CuSiO3 (Pmma), P substituting for Si, 25% P
functional: rev-vdW-DF2
remark: not the ground state
computed widest gap near the Fermi level: 0.993 eV
computed gap between filled and empty levels: 0.000 eV
observed: undoped CuSiO3 (dehydrated dioptase, R-3): band gap = 3.52 eV (powder, 300 K, UV-VIS reflectance)